{"compound": "In4As3P", "space_group": "P-43m", "method": "MACE-MPA-0+D3(BJ) (machine-learned potential)", "mean atomic volume [Å3/atom]": 28}
{"compound": "14H-SiC", "space_group": "P3m1", "method": "non-SCC DFTB (tight binding)", "mean atomic volume [Å3/atom]": 11, "experiment": "volume 10.35 Å³/atom (diffraction)"}